First-principles data

When MgGa₂S₂Se₂ [#1] is calculated with HSE06, the volume per atom is 24.1 A^3/atom.
We ran PET-OMat-S (machine-learned potential) on Fe₄Pt₃Co [#12] and found that its volume per atom is 13.3 A^3/atom.
When Be₂Si₂SbAs₃ [#5] is calculated with PBEsol, the volume per atom is 20.1 A^3/atom.
We ran r2SCAN on Pt₆GaSn [#225] (at a pressure of 9 GPa) and found that its volume per atom is 15.1 A^3/atom.
We ran SevenNet-l3i5 (machine-learned potential) on hcp Sn [P63/mmc] and found that its volume per atom is 27.9 A^3/atom. Experiment gives Sn (I41/amd) a volume of 27.05 Å³/atom (diffraction).
When AuPTe [#8] (uniaxial [010] strain of -2.4%) is calculated with PBEsol, the volume per atom is 21.6 A^3/atom.
When KCu₄S₃ [#123] is calculated with MACE-MPA-0 (machine-learned potential), the volume per atom is 17.9 A^3/atom.
When Y₃PdZn₂ [#123] is calculated with PET-OMat-S (machine-learned potential), the volume per atom is 22.4 A^3/atom.
We ran PET-OMat-S (machine-learned potential) on Ni₃Pt₄Cu [#123] and found that its volume per atom is 13.4 A^3/atom.
We ran r2SCAN+D3(BJ) on Mo₃ReS₆Te₂ [#8] (at a pressure of 6 GPa) and found that its volume per atom is 18.0 A^3/atom.
We ran r2SCAN+D3(BJ) on BiSb3S2Se2Te2 [Cm] and found that its volume per atom is 28.6 A^3/atom.
We ran SCAN on CaPb₃ [#221] and found that its volume per atom is 29.1 A^3/atom. When it is measured, the volume is 29.25 Å³/atom (diffraction).